Calculated properties

Q: What does HSE06+D3 give for Sc$_{2}$CBr$_{2}$ (R$\bar{3}$m, No. 166)?
A: The ΔH$_{f}$ is -1.52 eV/atom.

Q: What does derived from AMSET without the carriers' screening of phonons (r²SCAN's bands fitted to HSE06's, with spin-orbit coupling), and from the phonons' Boltzmann equation (r²SCAN+rVV10) give for MgHg$_{2}$Te$_{3}$ (Cc, No. 9)?
A: The peak dimensionless figure of merit for electron carriers at 300 K with the calculated phonon thermal conductivity κ$_{ph}$ is 0.149.

Q: What does DFT (r2SCAN) give for the (101) surface of ScRuZn$_{2}$ (I4/mmm, No. 139)?
A: The surface energy γ is 1.86 J/m^2.

Task: estimate the DFT (r2SCAN) result for LuNi4As2 (P42/mnm).
Answer: ΔH$_{f}$ -0.62 eV/atom

Task: estimate the DFT (r2SCAN) result for Li$_{2}$Sm$_{2}$Si$_{3}$ (Cmcm, No. 63).
Answer: mean atomic volume 19.2 Å^3/atom

Task: estimate the rev-vdW-DF2 result for Sb$_{2}$Te$_{2}$S (R$\bar{3}$m, No. 166) (remark: without spin-orbit coupling).
Answer: computed E$_{gap}$ 0.00 eV

Task: estimate the DFT (r2SCAN) result for Mo$_{4}$GaAlC$_{2}$ (P$\bar{6}$m2, No. 187).
Answer: net spin moment 0.00 μ_B/atom

Task: estimate the strained cells' stresses (r²SCAN+rVV10) result for ZnSnF4 (P-1).
Answer: longitudinal elastic stiffness given to AMSET 87 GPa

Q: What does DFT (r2SCAN) give for HgBeS$_{2}$ (I$\bar{4}$2d, No. 122)?
A: The lattice contribution to the thermal conductivity along a at 300 K (Boltzmann transport, r2SCAN functional) is 2.16 W m-1 K-1, the κ$_{ph}$(300 K) parallel to b from the Peierls–Boltzmann equation at the r²SCAN level is 2.16 W m-1 K-1, the κ$_{L}$ along c at 300 K (r2SCAN-BTE) is 1.81 W m-1 K-1, the phonon mean free path at 50% cumulative lattice thermal conductivity at 300 K (BTE, r2SCAN) is 17.2 nm, the average lattice thermal conductivity κ$_{L}$ at 300 K without isotope scattering (Boltzmann transport equation, r2SCAN) is 2.05 W m-1 K-1 and the four-phonon (4ph) share of scattering among the phonons responsible for heat transport at 300 K from the Peierls–Boltzmann equation in r2SCAN is 25.3 %.

Q: What does r²SCAN+U give for Cr$_{2}$Sb$_{2}$O$_{11}$ (R32, No. 155)?
A: The ΔH$_{f}$ is -1.54 eV/atom.

Q: What does hybrid DFT (HSE06) give for Gd2HgO4 (P-3m1) (temperature: 300) (remark: without scattering by spins)?
A: The lattice thermal conductivity along the most conductive direction at 300 K from the Boltzmann transport equation with HSE06 is 5.76 W m-1 K-1, the HSE06-BTE average κ$_{lat}$ at 300 K with no isotope scattering is 5.67 W m-1 K-1, the κ$_{L}$ along a at 300 K (HSE06, BTE) is 5.57 W m-1 K-1, the HSE06 phonon thermal conductivity in the b direction at 300 K from Boltzmann transport theory is 5.57 W m-1 K-1 and the lattice thermal conductivity along the c axis at 300 K (BTE, HSE06) is 5.76 W m-1 K-1.

Q: What does ensemble Monte Carlo (on r²SCAN's valleys corrected by HSE06, with an input set by hand) give for InAl$_{2}$P$_{3}$ (Cc, No. 9) (bands: hse06, direction: fastest, kelvin: 300, field: 100, length: 50, height: 0.01) (remark: with an input chosen by hand)?
A: The Monte Carlo electron mobility along the field is 440 cm²/Vs.

Task: estimate the DFT (r2SCAN) result for Ti$_{9}$O$_{2}$N$_{4}$ (P$\bar{3}$c1, No. 165).
Answer: density ρ 5.17 g cm⁻³, formation energy ΔE$_{cp}$ relative to the most competing phases 42 meV per atom, energy of cohesion 6.31 eV/atom and electronic density of states at the Fermi level N(E$_{F}$) 0.42 per eV per atom

Task: estimate the DFT (r2SCAN) result for GaMo$_{4}$Se$_{4}$S$_{4}$ (F$\bar{4}$3m, No. 216).
Answer: density ρ 5.76 g cm⁻³, formation energy ΔE$_{cp}$ relative to the most competing phases -22 meV per atom and energy of cohesion 4.48 eV/atom

Q: What does DFT (r2SCAN) give for Ir3Si (I4/mcm)?
A: The density ρ is 18.32 g cm⁻³, the formation energy ΔE$_{cp}$ relative to the most competing phases is 28 meV per atom, the energy of cohesion is 6.88 eV/atom and the electronic density of states at the Fermi level N(E$_{F}$) is 0.58 per eV per atom.
Measurements on Ir3Si (I4/mcm) find a density of 18.511 g/cm³ (X-ray).

Task: estimate the Boltzmann equation in the hybrid HSE06 result for NiPtF6 (R-3) (temperature: 300) (remark: without scattering by spins).
Answer: average lattice thermal conductivity at 300 K from the Boltzmann transport equation (HSE06) 9.57 W m-1 K-1, HSE06 Boltzmann-transport lattice thermal conductivity κ$_{l}$ along the poorest-conducting direction at 300 K 8.29 W m-1 K-1 and HSE06 Boltzmann-transport lattice thermal conductivity anisotropy (highest/lowest direction) at 300 K 1.46

Q: What does DFT (r2SCAN) give for the (11-20) surface of rhombohedral BiAlO3 (R3c) (remark: perhaps lowered by a distortion)?
A: The surface energy γ is 0.98 J/m^2.

Task: estimate the DFT (r2SCAN) result for Sc$_{4}$PtAl (F$\bar{4}$3m, No. 216).
Answer: G 35 GPa and Young's modulus 93 GPa

Q: What does DFT (r2SCAN) give for BaCuAs (P6$_{3}$/mmc, No. 194)?
A: The root-mean-square band velocity at E$_{F}$ is 3.29 10⁵ m/s, the plasma frequency along the a axis is 0.94 eV, the ω$_{p}$,b is 0.94 eV and the c-axis plasma energy ħω_p is 0.55 eV.

Q: What does DFT (r2SCAN) give for Au$_{2}$SbS$_{2}$ (C2/m, No. 12)?
A: The G is 7 GPa and the Young's modulus is 19 GPa.

Task: estimate the DFT (r2SCAN) result for Cu$_{2}$ZnSiSe$_{2}$S$_{2}$ (C2, No. 5).
Answer: ΔH$_{f}$ -0.58 eV/atom

Q: What does DFT (r2SCAN) give for PbSc4Te3 (I4/mmm)?
A: The G is 38 GPa and the Young's modulus is 95 GPa.

Q: What does DFT (r2SCAN) give for YSc2 (R-3m)?
A: The net spin moment is 0.00 μ_B/atom.

Q: What does r²SCAN+rVV10 give for Pd3Pb2S2 (I213)?
A: The computed E$_{gap}$ is 0.00 eV.

Task: estimate the DFT (r2SCAN) result for Sc$_{3}$AsTe$_{2}$ (R$\bar{3}$m, No. 166).
Answer: G 46 GPa and Young's modulus 115 GPa

Q: What does r²SCAN's bands fitted to HSE06's (with spin-orbit coupling) give for ZnWO$_{4}$ (P2/c, No. 13) (temperature: 900, bands: hse06, doping: 19)?
A: The signed HSE06+SOC energy gap of the underlying bands (negative = overlap) is 4.52 eV.

Q: What does Meep, on r²SCAN give for La4GaSi3 (Pmm2)?
A: The ER of the wire-grid polarizer (WGP) at 365 nm is 30.4 dB and the wire-grid polarizer transmittance at 365 nm is 65 %.

Q: What does DFT (r2SCAN) give for Mg$_{4}$SiS$_{6}$ (Cc, No. 9)?
A: The largest principal value of the r2SCAN BTE lattice thermal conductivity tensor at 300 K is 1.38 W m-1 K-1.

Q: What does r²SCANh give for Bi$_{3}$AlO$_{6}$ (Cmc2$_{1}$, No. 36)?
A: The net spin moment is 0.00 μ_B/atom.

Q: What does DFT (r2SCAN) give for the (110) surface of Fe$_{3}$Co$_{4}$Al (Im$\bar{3}$m, No. 229)?
A: The surface energy γ is 2.64 J/m^2.

Task: estimate the hybrid DFT (HSE06) result for BeZnPb2As4 (I-4) (temperature: 300).
Answer: 4ph share of the total scattering rate of heat-carrying phonons at 300 K (HSE06 phonon BTE) 10.8 % and Λ$_{50}$ at 300 K (phonon BTE, HSE06) 223.1 nm

Task: estimate the r²SCAN+rVV10 result for grumiplucite (Bi2HgS4) (C2/m).
Answer: mean atomic volume 25.3 Å^3/atom
Experimentally, Bi2HgS4 (C2/m) has a volume of 25.32 Å³/atom (diffraction).